Computed values

* VS2 (P63mc), on the lattice of SnS2: HSE06 hybrid DFT highest spin magnetic moment among all atomic sites 1.253 Bohr magnetons
* SrZnVO4 (I4mm, #107): PET-OMat-S (machine-learned potential) (remark: without LO-TO splitting) maximum zone-center phonon frequency (no LO-TO splitting) 871 cm^-1
* MoRu2Al (Fm-3m): DFT (PBEsol) average volume per atom 13.9 Å3/atom
* fcc Cu, pressurized to 10 GPa: GFN1-xTB (tight binding) average volume per atom 12.6 Å3/atom; vs expt.: Cu (Fm-3m) at ambient pressure: volume = 11.81 Å³/atom (diffraction)
* Li2TaNbO6 (R3, #146): DFT (PBEsol) cell length a 5.127 Å, unit-cell edge length c 13.77 Å, density 6.097 g/cm^3, mean nearest-neighbour distance 1.925 Å, distance from lithium to the closest atom in its first coordination shell 2.032 Å, maximum distance from Li to its first-shell neighbors 2.271 Å
* Pb3ZrSn2O9 (Amm2, #38): DFT (PBEsol) enthalpy of formation -1.86 eV atom⁻¹
* alpha-quartz SiO2 (P3_221, #154), +2.4% strain along the [0001] axis, no transverse cell relaxation: r2SCAN+D3(BJ) theoretical Eg^dir 6.749 eV; vs expt.: unstrained SiO2 (P42/mnm): optical gap = 8.75 eV (single crystal, 290 K, optical absorption threshold)
* ordered NaMg0.5Cd0.5 (P6_3/mmc, #194), +4.5% uniaxial deformation along [1-100]: DFT (PBE) (remark: without LO-TO splitting) maximum zone-center phonon frequency (no LO-TO splitting) 205 cm^-1
* BaAl2ZrO6 (R32, #155): DFT (PBEsol) theoretical bandgap energy 3.05 eV
* Cd3Zn2S3Se2 (Cm, #8), +1.5% uniaxial deformation along [001]: r2SCAN meta-GGA maximum distance from Se to its first-shell neighbors 2.668 Å, average lateral strain -0.437 %
* CuFe5Se6 (P-3m1), -3% uniaxial strain along [11-20]: DFT (PBE) density of states within about 0.4 eV of the Fermi energy 0.974 states/eV per atom, spin polarization ratio near the Fermi energy -37.96 %, highest spin magnetic moment among all atomic sites 2.338 Bohr magnetons
* Tl2SrPbI6 (C2/m, #12), (001) in-plane biaxial strain of -3%: r2SCAN meta-GGA effective mass of electrons 0.35 m0
* In3Se2S, freestanding sheet, in-plane strain: +1.5%, biaxial: DFT (PBEsol) strain energy Es 2.946 meV atom⁻¹, mean normal membrane stress (tension positive) 1.029 N/m
* HS (P4_12_12, #92): r2SCAN+D3(BJ) effective mass of electrons 1.31 m0
* K2AgGaH6 (Fm-3m, #225), pressurized to 3 GPa: RPBE density of states within about 0.2 eV of the Fermi energy 0.094 states/eV per atom
* PbRuO3 (Pm-3m, #221), pressurized to 10 GPa: DFT (PBE) net spin moment 0.27 μ_B/atom
* H2ZrWO6 (R-3, #148): PET-OMAD-S (machine-learned potential) (remark: without LO-TO splitting) maximum zone-center phonon frequency (no LO-TO splitting) 1290 cm^-1
* ordered In0.5Al0.5As (P3m1, #156): WC theoretical Eg^dir 0.448 eV
* GaAlBN3 (P3m1, #156): HSE06@PBE theoretical Eg^dir 4.796 eV
* tetragonal SrTiO3 (I4/mcm): DFT (PBE) theoretical bandgap energy 1.92 eV; vs expt.: band gap = 3.25 eV (perovskite, single crystal, 8 K, time-gated photoluminescence)
* InAl2GaS6 (R3): HSE06@PBE theoretical bandgap energy 2.80 eV
* InGaO3 (R3c, #161): WC theoretical bandgap energy 1.67 eV; vs expt.: InGaO3 (β-Ga2O3 type, C2/m): band gap = 3.3 eV (approximate)
* ordered Sn0.25Si0.75C (Amm2, #38), +3% uniaxial deformation along [001]: revPBE strain energy Es 8.523 meV atom⁻¹, uniaxial normal stress (compression negative) 7.813 GPa
* B2 PtAl (Pm-3m, #221): PW91 density of states within about 0.2 eV of the Fermi energy 0.332 states/eV per atom, average band velocity magnitude at EF 10.20 10⁵ m/s
* BiSbS3, freestanding sheet: DFT (PBEsol) (remark: doubtful) E_vac − E_CBM 5.26 eV
* Ga2S2Se (Imm2), -1.2% biaxial strain in the (100) plane: PET-MAD-S 1.6 (machine-learned potential) average volume per atom 22.4 Å3/atom
* CoGe (Pm-3m, #221), fixed RuGe cell: HSE06 hybrid DFT net spin moment 0.62 μ_B/atom
* ordered Sc0.5Al0.5N (Pmc2_1, #26), ordered Pm structure with 67% unlike-atom pairs: r2SCAN meta-GGA (remark: doubtful: it includes the strain energy of another functional's geometry) total energy with respect to the P3m1-ordered phase -55.36 meV atom⁻¹
* HfNbGe2Si2 (C2, #5), +1% uniaxial deformation along [010]: TPSS density of states within about 0.2 eV of the Fermi energy 0.291 states/eV per atom
* Ti2FeAlO6 (Pmm2): r2SCAN+rVV10 density of states within about 0.2 eV of the Fermi energy 0.522 states/eV per atom, spin polarization ratio near the Fermi energy -4.29 %
* SnC (P3m1, #156): rev-vdW-DF2 enthalpy of formation 1.18 eV atom⁻¹
* ZnSn3O4 (I4mm, #107): optB88-vdW theoretical Eg^dir 2.094 eV